Computed values

Ca2RuO4 (P2_1/c, no. 14) | r2SCAN meta-GGA | magnetic moment on the ruthenium atom: 1.12 μ_B [measured: Ca2RuO4 (S-Pbca (insulating)): ordered moment 1.3 μB (for Ru, neutron powder diffraction)]
BiMnCl6 (C2) | r2SCAN+U+rVV10 | magnetic moment on the manganese atom: 3.76 μ_B
Bi2FeSbO8 (Cmmm, no. 65) | r2SCAN+U | magnetic moment on the bismuth atom: -0.04 μ_B | magnetic moment on the iron atom: 3.92 μ_B